First-principles data

Compound	Symmetry	Case	experiment	Functional	Remark	Result
wurtzite GaSb	-	(10-10)-oriented surface, d<sub>slab</sub> = 7.5 Å	GaSb (F-43m): ionisation energy = 4.8 eV (photoemission threshold)	LDA	-	valence band maximum below the vacuum level 4.69 eV
ordered Ta<sub>0.5</sub>Nb<sub>0.5</sub>Co<sub>2</sub>	F-43m	W dopant on a Nb site, substituted fraction x = 1/4	-	PBEsol	-	near-Fermi-level density of states (DOS, window half-width ≈ 0.4 eV) 1.471 states/eV per atom; spin polarisation near the Fermi level -4.79 %
HfPtS<sub>2</sub>Se<sub>2</sub>	Pm	free-standing 2D crystal, layer number N = 1	-	PBE+D3(BJ)	doubtful	valence band maximum below the vacuum level 5.27 eV
NiO	R-3m	Fe dopant on a Ni site, substituted fraction x = 1/14	undoped NiO (R-3m): band gap = 3.5 eV (4 K, optical reflectivity)	PBEsol	doubtful: the moment doesn't fit the electron count, so bands are partly filled on this k-mesh	calculated widest gap in the density of states around E<sub>F</sub> 0.709 eV; calculated occupied-unoccupied gap 0.000 eV